DFT results

| Compound | Symmetry | Case | experiment | Method | Result |
|---|---|---|---|---|---|
| corundum-type In2O3 | - | (0001) plane strained biaxially by +3.6% | unstrained In2O3 (corundum (α), R-3c): optical gap 3.7 eV | LAK | theoretical band gap 1.39 eV |
| face-centered cubic Rh | - | P = 10 GPa | Rh (Fm-3m) at ambient pressure: volume 13.75 Å³/atom (diffraction) | MEAM (force field) | volume 13.3 Å³/atom |
| AlBN2 | Pmm2 | at 2 GPa | - | r2SCAN+D3(BJ) | longest distance from N to its first shell of neighbours 1.738 Å; change in volume -5.304 % |
| Na2TiMoO6 | No. 146 | (0001) plane strained biaxially by -3% | - | DFT-PBEsol | energy relative to the unstrained cell 17.94 meV/atom; mean in-plane stress, positive in tension -8.652 GPa |